DFT results

Compound & Space group & Case & measured & Functional & Result \\
\hline
ZrSeS & P-4m2 & +1% uniaxial strain along [100] & unstrained ZrSeS (alloy, P-3m1): band gap = 1.32 eV (optical absorption) & SCAN0 & calculated band gap E_g 1.6 eV \\
Hf4N3 & #12 & - & - & PET-MAD-S 1.6 (machine-learned potential) & bulk modulus B 205 GPa \\
Co2IrNi8 & #12 & under uniaxial strain of -1% in the [010] direction & - & DFT-r2SCAN & net magnetization 0.9 μB/atom \\
GeRh4Sc2Zn & #166 & - & - & PET-OMat-S (machine-learned potential) & bulk modulus B 159 GPa \\
In4SiTi5 & #123 & - & - & DFT-HSE06 & calculated band gap E_g 0.0 eV \\
C2SiZr & #156 & ε_biax = +1% in the (0001) plane & - & DFT-PBEsol & cell volume per atom 13 Å³ per atom \\
Hg3MnSe4 & #215 & ε_biax = +1% in the (111) plane & - & DFT (LDA) & density of electronic states g(E) within roughly 0.2 eV on either side of the Fermi level 0.082 states/eV per atom; spin polarization ratio near the Fermi energy 39.15 %; largest local magnetic moment (spin contribution) 3.937 μB; MAE (positive for easy axis) 0.000 meV/atom; uniaxial magnetocrystalline anisotropy constant K_u (positive for easy axis) -0.001 MJ/m³; orbital magnetic moment of the most magnetic element 0.014 μB \\
AtBr2I & #36 & at 4 GPa & - & r²SCAN+D3(BJ) & hole effective mass (harmonic mean over directions) 1.364 m₀ \\
Ta4Cr3C7 & R3 & spins up-up-down & - & DFT-PBEsol & net magnetization 0.1 μB/atom \\
FeCo2Sn & P4/mmm & +1.6% biaxial strain in the (001) plane, other dimensions held & FeCo2Sn (Fm-3m): saturation moment per atom = 1.295 μB (film, 5 K, magnetometry) & DFT-PBEsol & net magnetization 1.3 μB/atom \\
Sc3TeS2 & P-3m1 & -0.75% biaxial strain in the (0001) plane & - & r²SCAN+D3(BJ) & density of electronic states g(E) within roughly 0.4 eV on either side of the Fermi level 0.556 states/eV per atom; strain energy per atom 1.075 meV/atom; mean biaxial stress (tension positive) -0.947 GPa \\
Pb2HfZrF12 & C222 & - & - & DFT-HSE06 & calculated band gap E_g 6.5 eV \\